Computed values

| Formula | Space group | Theory | Remark | Result | measured |
|---|---|---|---|---|---|
| AuCu3-type UAl3 | - | r2SCAN+D3 | - | V/N 19 A^3/atom | volume = 19.23 Å³/atom (diffraction) |
| RuO2 | P42/mnm, #136 | MS2 | without LO-TO splitting | top zone-centre optical mode 713 1/cm | highest zone-centre phonon = 716 cm⁻¹ (rutile, single crystal, B2g, highest of Raman-active modes only, Raman scattering) |
| columbite CoNb2O6 | - | r2SCAN, with HSE06's ε∞ | - | static dielectric constant ε_0 24 | static permittivity = 22 (ceramic, at 6.7 GHz) |
| NaCl-type YbAs | - | r2SCAN | - | local spin moment on Yb 0.44 Bohr magnetons | ordered moment = 0.85 μB (for Yb) |
| KI | Fm-3m | r2SCAN+D3 | - | elastic stiffness constant C33 34.9 GPa; elastic stiffness constant C44 3.9 GPa; elastic stiffness constant C66 3.9 GPa | C44 = 3.69 GPa (rocksalt) |
| c-ZrO2 | - | HSEsol | - | calculated E_g^dir 5.41 eV | ZrO2 (monoclinic, P21/c): smallest direct gap = 5.3 eV (electron energy loss spectroscopy) |
| BaNd2Ti3O10 | P21/m, #11 | r2SCANh | it relaxed far from the starting structure | cell length a 7.676 Å; b 7.602 Å; c 14.448 Å; angle between the a and c axes 97.58 ° | - |
| Na5Al3F14 | P4/mnc | r2SCAN-L | - | V/N 11 A^3/atom | volume = 11.63 Å³/atom (diffraction) |